LiSbS2 [#62], gap: HSE06, wavelength: 589, thickness: 500
functional: r2SCAN+D4 with independent particles and HSE06's gap, where absorption reaches 1 per μm
threshold energy hν for an absorption coefficient of 1 per micron: 2.47 eV

LiCuO [I4/mmm]
functional: DD-r2SCANH with spin-orbit coupling
E_g^dir − E_g (DD-r2SCANH): 0.62 eV

C2N2S [#31]
functional: r2SCAN+D4
enthalpy of formation: 0.66 eV per atom

LaMnNi4 [#65], transition: Curie
functional: PBE force theorem, mean field
T_C (MFA, magnetic force theorem): 441 K

GdRu6SnB2 [#123]
functional: DFT (PBE)
enthalpy of formation: -0.15 eV per atom

NaCaSb [P-62m]
functional: DFT (r2SCAN)
magnetic moment: 0.00 Bohr magnetons per atom

Ni2Al [#10]
functional: derived from the RPA on formation and cohesion (on PBEsol's orbitals)
gravimetric heat of formation (RPA, exothermic positive): 0.925 kJ/g

Cu9O2(PO4)4(OH)2 [P-1]
functional: DFT (r2SCAN)
enthalpy of formation: -1.48 eV per atom

SrBiO2Cl [#12]
functional: G0W0 with spin-orbit coupling
calculated electronic band gap: 5.02 eV
experimental value: SrBiO2Cl (Cmcm): band gap = 3.5 eV (powder)

BaDy2NiO5 [#62]
functional: r2SCAN+U
density ρ: 8.15 g/cm^3
formation energy with respect to competing phases: -4 meV per atom

RbCo3H6 [C2/m]
functional: DFT (r2SCAN)
enthalpy of formation: -0.09 eV per atom

Bi2B3O6(PO4) [#5]
functional: DFT (r2SCAN)
average discharge voltage to a 1.5 V cutoff vs. Li metal: 2.64 V
Li storage capacity down to 1.5 V: 251 mAh/g
volume change on Li uptake down to 1.5 V: 22 %

Cs3MnO3 [#2]
functional: DFT (r2SCAN)
enthalpy of formation: -1.65 eV per atom

alpha-quartz-type GaAsO4
functional: hybrid DFT (HSE06)
calculated electronic band gap: 5.44 eV

Li5Fe2Cr3O10 [#12]
functional: DFT (PBE)
maximum local magnetic moment: 3.61 μ_B
magnetisation μ_0M: 0.00 T
magnetic energy difference ΔE = E_other − E_FM (lowest-energy other order): -152 meV per magnetic atom

PbRe2O6 [#123]
functional: DFT (r2SCAN)
average volume per atom: 12.9 Å³ per atom

KLi3S2 [P4/nmm]
functional: derived from G0W0 with the Bethe-Salpeter equation (from r2SCAN)
calculated absolute difference between the optical band gap and 5.2 eV: 0.07 eV

Mg2FeH4 [#63]
functional: DFT (r2SCAN)
enthalpy of formation: -0.22 eV per atom

CaCo4O5 [#60]
functional: r2SCAN+U
enthalpy of formation: -1.60 eV per atom

LiYAs2 [P21/m], no spin
functional: DFT (r2SCAN)
modulus of rigidity (G): 53 GPa
modulus of elasticity in tension: 126 GPa

OsBe [#221]
functional: DFT (PBE)
enthalpy of formation: -0.02 eV per atom

Ni4CrCl10 [P-1]
functional: r2SCAN+U+rVV10
average volume per atom: 20.4 Å³ per atom

LiCuIn2Te4 [#82]
functional: DFT (r2SCAN)
ion-clamped dielectric constant (r²SCAN): 8.73

Cr2NbWO8 [#65]
functional: DFT (r2SCAN)
average volume per atom: 10.7 Å³ per atom

wurtzite MgTe [P63mc]
functional: hybrid DFT (HSE06)
enthalpy of formation: -1.04 eV per atom
experimental value: formation enthalpy = -209.3 kJ/mol (wurtzite, 298 K)

Ta2VPN [Cmcm]
functional: DFT (r2SCAN)
maximum local magnetic moment: 0.80 μ_B
magnetisation μ_0M: 0.00 T
modulus of the electron spin polarization P(E_F): 0.0 %
magnetic energy difference ΔE = E_other − E_FM (lowest-energy other order): -19 meV per magnetic atom

CsTaSe3 [#36]
functional: r2SCAN+rVV10
average volume per atom: 30.2 Å³ per atom

Cs2PbZnF6 [#164]
functional: PBE0
average volume per atom: 23.2 Å³ per atom

PbMn2OF4 [#44]
functional: r2SCAN+U
maximum local magnetic moment: 4.26 μ_B
magnetisation μ_0M: 0.00 T
magnetic energy difference ΔE = E_other − E_FM (lowest-energy other order): -10 meV per magnetic atom

CoFe2O4 [#160]
functional: r2SCAN+U
enthalpy of formation: -1.58 eV per atom
experimental value: CoFe2O4 (cubic, Fd-3m): formation enthalpy = -1088.7 kJ/mol (298 K)

Na2CdCl4 [Pbam]
functional: DFT (r2SCAN)
modulus of rigidity (G): 12.3 GPa
modulus of elasticity in tension: 32 GPa

Ta3MnFe2 [P4/mmm]
functional: PBE with spin-orbit coupling in second variation
μ_orb(PBE) of the highest-moment atom: 0.044 μ_B